First-principles data

With DFT (PBEsol), we obtain for orthorhombic ordered Mg₀.₇₅Zn₀.₂₅O (Imm2) (uniaxial strain ∥ [100]: -1%) a hole mass (harmonic mean over directions) of 1.880 m_e, an energy relative to the unstrained cell of 0.139 meV/atom and a uniaxial stress, positive in tension of -0.820 GPa.

Calculations on tetragonal PbTlClI₂ (P4/mmm) (under an applied pressure of 3 GPa) with RPBE yield a volume of 42.1 Å³/atom.

Calculations on Sn2Pb3Si3 (P3m1) (at 2 GPa) with DFT (PBEsol) yield a lattice constant a of 4.295 Å, a lattice constant c of 14.61 Å, a density of 6.715 g/cm³, a mean distance to the nearest neighbour of 2.639 Å and a mean distance from the Pb site to its 4 nearest neighbours of 2.730 Å.

Calculations on HfTiWC (P-6m2) with LAK yield a density of states within about 0.2 eV of the Fermi level of 0.758 states/eV per atom.

With GFN1-xTB (tight binding), we obtain for R8 Ge (R-3) a volume of 22.4 Å³/atom. As measured, Ge (Fd-3m) has a volume of 22.64 Å³/atom (298 K, diffraction).

Calculations on rhombohedral Zn₂Pb₃S₄Se (R3m) with DFT (PBEsol) yield a volume of 25.2 Å³/atom.

With MACE-MPA-0 (machine-learned potential), we obtain for trigonal NbBiTe₂ (P3̄m1) a volume of 26.7 Å³/atom.

Calculations on tetragonal Al₂NaKTe₄ (I422) (uniaxial strain ∥ [001]: -1.5%) with PBE0@PBE yield a calculated band gap of 2.86 eV.

With DFT (PBEsol), we obtain for orthorhombic CuAg₂Co (Pmm2) an energy of formation of 0.33 eV/atom.

Calculations on rhombohedral Ga₄PAs₂Sb (R3m) (+3% biaxial (0001) strain at constant perpendicular cell length) with PET-OMAD-S (machine-learned potential) yield an energy relative to the unstrained cell of 18.17 meV/atom and a mean in-plane stress, positive in tension of 3.861 GPa.

Calculations on GaVS4 (Cmcm) (+0.8% biaxial strain in the (001) plane) with PET-OMAD-S (machine-learned potential) yield a volume of 20.7 Å³/atom.

With HSE06@PBE, we obtain for GeSi2N4 (Cc) a calculated smallest direct gap of 4.721 eV.

Calculations on WTiO4 (Pnc2) with DFT (PBE) yield a density of states within about 0.4 eV of the Fermi level of 0.647 states/eV per atom.

With r2SCAN meta-GGA, we obtain for tetragonal ZnHgSSe (P4/mmm) a density of states within about 0.2 eV of the Fermi level of 0.258 states/eV per atom and a mean Fermi velocity of 6.301 10⁵ m/s.

With GFN1-xTB (tight binding), we obtain for hexagonal MoWS₂Se₂ (P6̄m2) (remark: doubtful: it relaxed to a cell whose proportions differ from the given one's by over 8%) a calculated band gap of 0.52 eV. Measurements on MoWS2Se2 (alloy, P63/mmc) find an optical gap of 1.74 eV (nanostructure, UV-Vis absorbance).

Calculations on monoclinic CO₂ (carbon dioxide) (Cc) with DFT (PBE) yield a mean distance from the C site to its 4 nearest neighbours of 1.403 Å.

Calculations on SrFe2ZrO6 (P4/mmm) (at 12 GPa) with DFT (PBEsol) yield a volume of 9.7 Å³/atom.

Calculations on an isolated sheet of VTe₂ (vanadium ditelluride) with DFT (PBEsol) yield a work function of 5.06 eV.

Calculations on rhombohedral TiMg₂GeS₆ (R3) with MACE-MPA-0 (machine-learned potential) yield an energy of formation of -0.93 eV/atom.

With DFT (PBE), we obtain for triclinic AlTaO₄ (aluminum tantalate) (P1) an energy relative to the Cmc21 order of -134.7 meV/atom.

With DFT (PBEsol), we obtain for monoclinic In₄Ag₆AuCo (Cm) a density of 10.67 g/cm³, a mean distance to the nearest neighbour of 2.811 Å, a lattice constant a of 10.06 Å, a lattice constant b of 9.551 Å, a lattice constant c of 5.078 Å and a β of the conventional cell of 119.7 °.

With DFT-LDA, we obtain for tetragonal PbAs₂Nb₂O₉ (I4/mmm) a hole mass (harmonic mean over directions) of 1.932 m_e.

With r2SCAN meta-GGA, we obtain for hexagonal Cu₃Hf (P6₃/mmc) a density of states within about 0.4 eV of the Fermi level of 0.752 states/eV per atom.

Calculations on rock-salt hafnium carbide (Fm3̄m) (uniaxial strain ∥ [001]: -3%) with DFT (PBE) yield a calculated band gap of 0.00 eV.